First-principles data

With r²SCAN, we obtain for tetragonal HfNi5Sb (space group P4/mmm) an average Hf Bader charge of 1.60 e, an average Ni Bader charge of -0.35 e and an average Sb Bader charge of 0.14 e.
With r²SCAN, we obtain for RhZn4Ga (space group C2/c) an average Rh Bader charge of -0.78 e, an average Zn Bader charge of 0.15 e and an average Ga Bader charge of 0.18 e.
Calculations on orthorhombic YAuGa (space group Pnma) with r²SCAN yield an unscreened Drude ħω_p of 4.10 eV, a smallest eigenvalue of the unscreened plasma frequency tensor of 3.79 eV, a position of the lowest plasmon resonance of 13.22 eV, a plasmonic quality factor −ε_1/ε_2 at 633 nm of 0.13, an α_s (opaque sample) of 46 % and a T_lum (film thickness 10 nm) of 32 %.
With r²SCAN, we obtain for monoclinic Mg8Rh2Ga (space group C2/m) an optical reflectivity R at 450 nm of 64 %, an optical reflectivity R at 550 nm of 67 %, an optical reflectivity R at 633 nm of 66 % and an optical reflectivity R at 650 nm of 66 %.
With r²SCAN, we obtain for rhombohedral Sm2Rh3Ge (space group R-3m) an ε′(633 nm) of -0.93 and an ε_2 at 633 nm of 26.
Calculations on monoclinic NiTi4S8 (space group C2/m) with r²SCAN yield a ρ_calc of 3.67 g/cm³.
Calculations on hexagonal Zr3Pd3Al2 (space group P63/mcm) with r²SCAN yield a CIE 1976 lightness of 80, a redness (a*) of 0.00, a b* coordinate in CIELAB colour space of 3 and a C* (CIELAB color) of 3.
With r²SCAN, we obtain for tetragonal La2TiIr4P3 (space group P-4m2) a D(E_F) with spin-orbit interaction of 0.47 per eV per atom and a cohesive energy including spin-orbit coupling of 5.89 eV atom⁻¹.
Calculations on tetragonal CaPt3P (space group P4mm) with r²SCAN yield a 5d-projected electron count per Pt site in the occupied bands of 9.0, an E_F-referenced center of mass of the occupied Pt 5d partial DOS of -3.80 eV, a 3p-projected electron count per P site in the occupied bands of 3.6 and an E_F-referenced center of mass of the occupied P 3p partial DOS of -5.83 eV.
With HSE, we obtain for triclinic Mo2(PO4)3 (space group P-1) a calculated energy gap of 1.68 eV.
With r²SCAN, we obtain for orthorhombic zirconium disilicide (space group Fddd) a DOS at E_F of 0.32 per eV per atom.
Calculations on monoclinic LaYW2C3 (space group Cm) with r²SCAN yield a La-site V_zz of -14.3 ×10²¹ V/m², an EFG asymmetry (La) of 0.43, an abs(C_Q) for La of 71.4 MHz, a highest-frequency La NQR line of 15.0 MHz, an Y-site V_zz of 4.09 ×10²¹ V/m² and an EFG asymmetry (Y) of 0.94.
Calculations on monoclinic Sr2RhF7 (space group P21/c) with r²SCAN yield an electron effective mass m* along a direction tilted 2° from the reciprocal axis a* of 4.7 m_e, an electron effective mass along the b axis of 11 m_e and an electron effective mass at 2° from the c axis of 28 m_e.
With r²SCAN, we obtain for Pb(OH)Cl (space group Pnma) a mean atomic volume of 17.6 Å³ per atom. As measured, it has a volume of 17.33 Å³/atom (diffraction).
With r²SCAN, we obtain for NiRh3Ge4 (space group Pm) an unscreened Drude ħω_p of 3.39 eV, a smallest eigenvalue of the unscreened plasma frequency tensor of 1.69 eV, a position of the lowest plasmon resonance of 19.79 eV, an α_s (opaque sample) of 49 %, a T_lum (film thickness 10 nm) of 22 % and a width of the hyperbolic frequency range of 0.03 eV.
Calculations on TlPb2BrCl4 (space group C2/m) with r2SCAN+rVV10 yield a 6s-projected electron count per Tl site in the occupied bands of 1.9, an occupied Tl 6s band centre relative to the VBM of -3.09 eV, a 6p-projected electron count per Tl site in the occupied bands of 0.8, a 6s-projected electron count per Pb site in the occupied bands of 2.0, an occupied Pb 6s band centre relative to the VBM of -6.35 eV and a 6p-projected electron count per Pb site in the occupied bands of 1.3.
Calculations on tetragonal DyFe4Al8 (space group I4/mmm) with r²SCAN yield an unscreened Drude ħω_p of 3.95 eV, a smallest eigenvalue of the unscreened plasma frequency tensor of 3.03 eV, a position of the lowest plasmon resonance of 17.40 eV, an α_s (opaque sample) of 44 %, a T_lum (film thickness 10 nm) of 29 % and a width of the hyperbolic frequency range of 0.00 eV.
Calculations on tetragonal Mg2ZrS4 (space group P4122) with r²SCAN yield an effective mass of conduction electrons within the a–b plane of 0.90 m_e and an electron effective mass along c of 0.71 m_e.
With r2SCAN+U, we obtain for monoclinic AgCoF4 (space group C2/m) a first-neighbor distance r(Co–F) of 1.81 Å and a first-neighbor distance r(Ag–F) of 2.39 Å.
Calculations on NaSmP2S6 (space group P21/c) with r²SCAN yield a first-neighbor distance r(P–S) of 1.99 Å, a first-neighbor distance r(Sm–S) of 2.89 Å and a first-neighbor distance r(Na–S) of 2.93 Å.
With r²SCAN, we obtain for hexagonal ZrNiGa (space group P-62m) a 4p-projected electron count per Ga site in the occupied bands of 2.5 and an E_F-referenced center of mass of the occupied Ga 4p partial DOS of -2.99 eV.
Calculations on Ti2W2Rh (space group I4/mmm) with r²SCAN yield a CIE 1976 lightness of 82, a redness (a*) of 0.00, a b* coordinate in CIELAB colour space of 3 and a C* (CIELAB color) of 3.
Calculations on C9H16B10N2 (space group P-1) with r²SCAN yield a r²SCAN energy gap without spin-orbit interaction of 4.03 eV.
Calculations on trigonal K3Tl(SO4)2 (space group P-3m1) with r²SCAN yield a Tl-site V_zz of -6.77 ×10²¹ V/m², an EFG asymmetry (Tl) of 0.00, a S-site V_zz of -1.02 ×10²¹ V/m², an EFG asymmetry (S) of 0.00, an abs(C_Q) for S of 1.71 MHz and a highest-frequency S NQR line of 0.856 MHz.